Calculated properties

We ran PBEsol on Ru4Nb3Ti in P4/mmm, #123 (-2.4% biaxial strain in the (001) plane) and found that its N(E) within ~0.2 eV of EF is 1.121 states/eV per atom.

When Mn2SnS4 in Cmmm (+2.4% biaxial strain in the (001) plane) is calculated with HSE06, the highest spin moment of any atom is 4.430 Bohr magnetons.

We ran PBEsol on ZrHfN2 in P4/mmm, #123 (at 6 GPa) (remark: without LO-TO splitting) and found that its highest-frequency Γ mode without LO–TO splitting is 546 cm⁻¹.

We ran MACE-MPA-0 (machine-learned potential) on TiPbO3 in Amm2, #38 and found that its mean atomic volume is 13.1 Å^3/atom. Experiment gives TiPbO3 (P4mm) a volume of 12.62 Å³/atom (298 K, diffraction).